First-principles data

- S6TiW2 (space group No. 187): optB86b-vdW computed Eg 0.00 eV
- Te6TiZr2 (space group No. 12): HSE06+D3(BJ) computed Eg 0.00 eV
- wurtzite TeZn, biaxial ε∥ = -0.8%, (10-10) plane: DFT (LDA) computed Eg 1.00 eV [expt.: TeZn (P63mc): band gap 2.3 eV (nanostructure, micro-photoluminescence of single nanowires at room temperature)]
- GeSe2 (space group No. 15), at the lattice parameters of SiSe2: DFT-HSE06 computed Eg 1.11 eV [expt.: unstrained GeSe2 (amorphous, glass): optical gap 2.24 eV (approximate)]
- FeAgCu2 (space group I-4m2): TASK computed Eg 0.00 eV
- MnPt2Sc (space group No. 123), biaxial ε∥ = -2.4%, (001) plane: DFT-r2SCAN computed Eg 0.00 eV
- Li6O6U (space group No. 166), ε = +3% along [1-100], all other strain components zero: DFT-HSE06 computed Eg 4.01 eV
- K2RuO2F4 (space group C2/m): DFT-HSE06 computed Eg 3.24 eV